When PbTiO3 (space group Pm-3m) (on the lattice of PbHfO3) is calculated with GW (G0W0 from PBE), the theoretical energy band gap is 2.77 eV. We ran GFN1-xTB (tight binding) on Ge₅C₃ (space group No. 215) and found that its cell volume per atom is 15.3 Å^3/atom. When Sc₂Y₂AlN₅ (space group No. 160) (at 10 GPa) is calculated with PBEsol, the cell volume per atom is 11.3 Å^3/atom. We ran HSE06@PBE on InGaPAs (space group No. 156) (+0.75% uniaxial strain along [0001]) and found that its theoretical minimum direct energy gap is 0.981 eV. When Ca₂ZrTiO₄S₂ (space group No. 107) is calculated with MACE-MPA-0 (machine-learned potential), the formation energy is -2.84 eV per atom. We ran GFN1-xTB (tight binding) on TaMo₃S₆Se₂ (space group No. 6) (-2% biaxial strain in the (001) plane) and found that its density of states within about 0.4 eV of the Fermi energy is 0.272 states/eV per atom, its energy relative to the unstrained structure is 8.225 meV atom⁻¹ and its average in-plane stress (σxx + σyy)/2 (tensile > 0) is -3.728 GPa. We ran PBE on Ti₃VO₈ (space group No. 12) (+5.4% shear strain between [010] and [100]) and found that its theoretical energy band gap is 0.00 eV. When In2O3 (space group Pbcn) is calculated with r²SCAN+rVV10, the GH is 75.91 GPa and the Young's modulus (Voigt–Reuss–Hill average) is 200.8 GPa. In the lab, In2O3 (phase not stated) shows a Young's modulus of 160.03 GPa (film, 298 K, crystallised by plasma bombardment at -800 V bias, on glass, 30 nm indentation depth, nanoindentation). We ran PBE on Nd₂Zn₃Tl₃ (space group No. 47) (-1.6% biaxial strain in the (010) plane) and found that its magnetic moment per atom is 0.93 μB per atom. We ran PBE on LiAgCl₂ (space group No. 123) and found that its elastic stiffness c13 is 30.42 GPa, its elastic stiffness c33 is 51.75 GPa, its elastic stiffness c44 is 11.30 GPa, its Poisson's ratio (Voigt–Reuss–Hill average) is 0.367, its aggregate compressional wave velocity VP is 3.712 km/s and its polycrystalline transverse sound velocity is 1.700 km/s. We ran PET-OMAD-S (machine-learned potential) on ordered Na₀.₅Li₀.₅S (space group No. 194) and found that its softest optical mode frequency at q = 0 (negative if unstable) is -44.84 1/cm. When RuSi (space group P63/mmc) (started as NiAs type) is calculated with PBEsol, the formation energy is -0.43 eV per atom. Experimentally, RuSi (phase not stated) has a formation enthalpy of -84.5 kJ/mol (298 K). We ran LAK on CrFePtNi (space group P4mm) (on the lattice of MoFePtNi) and found that its density of states within about 0.2 eV of the Fermi energy is 0.775 states/eV per atom, its average band velocity magnitude at EF is 3.348 10⁵ m/s, its DOS spin polarization near EF is -1.17 % and its maximum spin magnetic moment on a single atom is 3.282 μB. We ran PBE on AgAlSeTe (space group No. 9) and found that its minimum first-shell coordination distance d_min of Ag is 2.694 Å and its longest Ag–neighbour distance in the first coordination sphere is 2.803 Å. When Si₅C₃ (space group No. 8) is calculated with r2SCAN, the minimum first-shell coordination distance d_min of Si is 1.871 Å and the longest Si–neighbour distance in the first coordination sphere is 2.271 Å. When a two-dimensional crystal of GaAsP₂ (+1.5% uniaxial strain along a shortest lattice vector) is calculated with PET-OMAD-S+D3(BJ) (machine-learned potential), the energy relative to the unstrained structure is 1.258 meV atom⁻¹ and the 2D uniaxial stress σ (positive in tension) is 0.922 N/m. We ran LDA on PbHgS2 (space group P3m1) and found that its cell volume per atom is 29.1 Å^3/atom. When ZnCdTe2 (space group P-4m2) is calculated with PET-MAD-S 1.6 (machine-learned potential) (remark: without LO-TO splitting), the ω_max(Γ) is 172 1/cm. When Pb₃Se₂Te (space group No. 164) (+1.5% biaxial strain in the (0001) plane, other dimensions held) is calculated with PBEsol, the energy relative to the unstrained structure is 4.451 meV atom⁻¹ and the average in-plane stress (σxx + σyy)/2 (tensile > 0) is 1.591 GPa. We ran PET-OMAD-S+D3(BJ) (machine-learned potential) on 4H-SiC (space group P63mc) (+3% biaxial strain in the (0001) plane, other dimensions held) and found that its energy relative to the unstrained structure is 32.32 meV atom⁻¹ and its average in-plane stress (σxx + σyy)/2 (tensile > 0) is 15.93 GPa. We ran MACE-MPA-0 (machine-learned potential) on In2GaAlO6 (space group Cm) (+1% biaxial strain in the (001) plane) and found that its cell volume per atom is 12.4 Å^3/atom. We ran RPBE on ZrO₂ (zirconium dioxide) (space group No. 137) (remark: doubtful) and found that its direction-averaged hole mass mh (harmonic mean) is 1.560 m₀. We ran r²SCAN+D3(BJ) on PbGe₅C₆ (space group No. 156) and found that its direction-averaged hole mass mh (harmonic mean) is 0.460 m₀. We ran SevenNet-l3i5 (machine-learned potential) on rutile nickel(II) fluoride and found that its GH is 40.04 GPa, its Young's modulus (Voigt–Reuss–Hill average) is 107.9 GPa, its Poisson's ratio (Voigt–Reuss–Hill average) is 0.347, its aggregate compressional wave velocity VP is 6.065 km/s, its polycrystalline transverse sound velocity is 2.933 km/s and its Debye temperature (elastic) is 434.8 K. In the lab, it shows a shear modulus of 45.9 GPa, a Poisson's ratio of 0.331 (rutile, 300 K, Hill average from single-crystal elastic constants, ultrasonic pulse), a longitudinal speed of sound of 6.147 km/s (rutile, 300 K, isotropic Hill average from single-crystal elastic constants, ultrasonic pulse), a transverse speed of sound of 3.088 km/s (rutile, 300 K, isotropic Hill average from single-crystal elastic constants, ultrasonic pulse) and a Debye temperature of 459 K (single crystal, from elastic constants).